DFT results

## TiCrRu5Ir in Amm2, at 4 GPa
GGA-PBEsol results
density of states within about 0.2 eV of the Fermi energy: 1.009 states/eV per atom

## orthorhombic AlAg2Pd2 in Fmmm
r²SCAN results
volume per atom: 15.5 Å3/atom

## tetragonal Ni4MoReTi6 in I4/mmm
GGA-PBEsol results
enthalpy of formation: -0.36 eV atom⁻¹

## trigonal Sn3S5Se in P3m1
LDA results
remark: doubtful: it includes the strain energy of another functional's geometry
enthalpy of formation: -0.23 eV atom⁻¹

## orthorhombic SnAu2BaTe4 in I222
MACE-MPA-0 (machine-learned potential) results
volume per atom: 36.7 Å3/atom

## Au2Zn in C2/m
r²SCAN results
volume per atom: 16.3 Å3/atom

## tetragonal ZnMgO2 in P4/nmm
revPBE0 results
calculated E_g: 4.59 eV
lab value: Mg0.5Zn0.5O (alloy): band gap 4.5 eV (film, metastable solid solution)

## gamma-TiAl in P4/mmm
r²SCAN results
enthalpy of formation: -0.45 eV atom⁻¹
lab value: formation enthalpy -72.7 kJ/mol

## monoclinic BiS2 in C2/c
HSE06 results
calculated E_g: 1.09 eV
lab value: BiS2 (monoclinic high-pressure phase, C2/m): band gap 1.1 eV (powder, UV-Vis-NIR spectroscopy)

## triclinic SnC2N2O2 in P-1
rVV10 results
enthalpy of formation: -0.61 eV atom⁻¹

## tetragonal LiH4WNS4 in I-4
evGW0@r2SCAN results
calculated E_g: 3.99 eV

## orthorhombic ZnHgMgS3 in Pmm2
optB88-vdW results
calculated E_g: 1.03 eV